Computed values

We ran WC on MoCuAl₂ intermetallic (P4/mmm, tetragonal) and found that its DOS within ~0.2 eV of EF is 0.674 states/eV per atom and its ⟨vF⟩ is 3.132 10⁵ m/s.

We ran HSE on Nb₂Ti₃V₄ intermetallic (P-3m1, trigonal) and found that its DOS within ~0.2 eV of EF is 0.754 states/eV per atom.

When PbSi₄C₃Ge₂ (Imm2, orthorhombic) is calculated with DFT-LDA, the DOS within ~0.2 eV of EF is 0.177 states/eV per atom.

When ScZrBi (I4/mmm) is calculated with LDA (VWN), the DOS within ~0.2 eV of EF is 1.100 states/eV per atom.

We ran GGA-PBEsol on lanthanum osmium copper silicide (La₂OsCuSi₄) (Amm2, orthorhombic) and found that its DOS within ~0.2 eV of EF is 0.466 states/eV per atom.

We ran DFT-LDA on VRuCoCd intermetallic (P4mm, tetragonal) and found that its DOS within ~0.2 eV of EF is 0.542 states/eV per atom.

We ran LDA (VWN) on HfNi₂Al₅ intermetallic (I4/mmm, tetragonal) (-4.5% isotropic strain within the (001) plane) and found that its DOS within ~0.2 eV of EF is 0.263 states/eV per atom.

When BaEr2NiO5 (Immm) is calculated with GGA-PBEsol, the DOS within ~0.2 eV of EF is 0.944 states/eV per atom, the spin polarisation in the vicinity of the Fermi level is -91.65 % and the maximum atom-resolved spin moment is 2.756 μB. In the lab, it shows an ordered moment of 7.9 μB (for Er, 4 K, neutron powder diffraction).